1. o-HfO2 (space group Pca21, #29): MACE-MPA-0 (machine-learned potential) volume 11.2 Å³ per atom [experiment: HfO2 (P21/c): volume 11.53 Å³/atom (diffraction)]
2. orthorhombic NaOH: DFT (PBEsol) volume 10.4 Å³ per atom [experiment: NaOH (P21/m): volume 10.98 Å³/atom (diffraction)]
3. Ti3Al3C5 (space group P63/mmc, #194), under 5 GPa pressure: PET-OMAD-S (machine-learned potential) volume 10.3 Å³ per atom
4. Ti4C3 (space group R-3m, #166), +3% (10-10) biaxial strain: DFT (PBEsol) volume 12.5 Å³ per atom
5. Mn2SeTe (space group P-6m2): optB88-vdW volume 21.0 Å³ per atom
6. ordered Cd0.5Hg0.5Br2 (space group P-4m2, #115): PBE+D3 volume 33.7 Å³ per atom
7. ordered Cd0.5Zn0.5O (space group Cm, #8), +1% (001) biaxial strain: PET-MAD-S 1.6 (machine-learned potential) volume 13.9 Å³ per atom
8. Pt3PdGeSi3 (space group Pm, #6), -1.5% (010) biaxial strain: DFT (PBEsol) volume 15.1 Å³ per atom
9. B2 ScRu, ε_[110] = +1.5%, uniaxial: DFT (PBE) volume 16.6 Å³ per atom [experiment: unstrained ScRu (Pm-3m): volume 16.43 Å³/atom (diffraction)]
10. Sc5InN6 (space group C2/m, #12): PET-MAD-S 1.6+D3(BJ) (machine-learned potential) volume 11.4 Å³ per atom
11. chalcopyrite LiInSe2: MACE-MPA-0 (machine-learned potential) volume 26.9 Å³ per atom
12. WMoC2O2 (space group Cm, #8), ε_[010] = -1%, uniaxial: PBE+D3(BJ) volume 10.8 Å³ per atom
13. Nb2RuIrO8 (space group Cmmm, #65), ε_[010] = +3%, uniaxial: SevenNet-0 (machine-learned potential) volume 11.8 Å³ per atom
14. YFe3 (space group R-3m, #166), ε_[0001] = +1.5%, uniaxial: CHGNet 0.3.0 (machine-learned potential) volume 15.4 Å³ per atom
15. α-Zr (space group P63/mmc): DFT-LDA volume 21.6 Å³ per atom [experiment: volume 23.28 Å³/atom (diffraction)]
16. PbSnO3 (space group Amm2, #38): CHGNet 0.3.0 (machine-learned potential) volume 14.3 Å³ per atom [experiment: PbSnO3 (Fd-3m): volume 15.39 Å³/atom (diffraction)]
17. YSc4N5 (space group I4/m, #87), +1% (110) biaxial strain: DFT (PBEsol) volume 12.0 Å³ per atom
18. SCl6 (space group Im-3m, #229): DFT-LDA volume 23.7 Å³ per atom
19. ordered Si0.5Ge0.5 (space group Cm, #8): r2SCAN meta-GGA volume 21.3 Å³ per atom
20. Au2Cu2In3Sn (space group Pmm2, #25), -1% (010) biaxial strain: PET-OMat-S (machine-learned potential) volume 20.2 Å³ per atom
21. TiCo2Cu (space group P3m1): DFT (PBEsol) volume 11.9 Å³ per atom
22. AsVTe4 (space group Cmmm), at 0.5 GPa: DFT (PBE) volume 29.6 Å³ per atom
23. PtCu3Al8 (space group C222, #21), +0.75% (001) biaxial strain: PET-OMat-S (machine-learned potential) volume 15.4 Å³ per atom
24. ordered Sn0.25Si0.75C (space group P-43m, #215): DFT (PBE) volume 11.8 Å³ per atom